Computed values

| Compound | Space group | Functional | Bulk modulus [GPa] | experimental value |
|---|---|---|---|---|
| δ-NbN | - | GGA-PBEsol | 336 | bulk modulus 348 GPa |
| CdSb | Pbca | LAK | 36 | - |
| rock-salt ZrC | Fm-3m, #225 | r²SCAN0 | 242 | bulk modulus 206 GPa (298 K) |
| wurtzite CuH | - | MS2 | 121 | bulk modulus 72 GPa (wurtzite, powder, equation of state from earlier experiment) |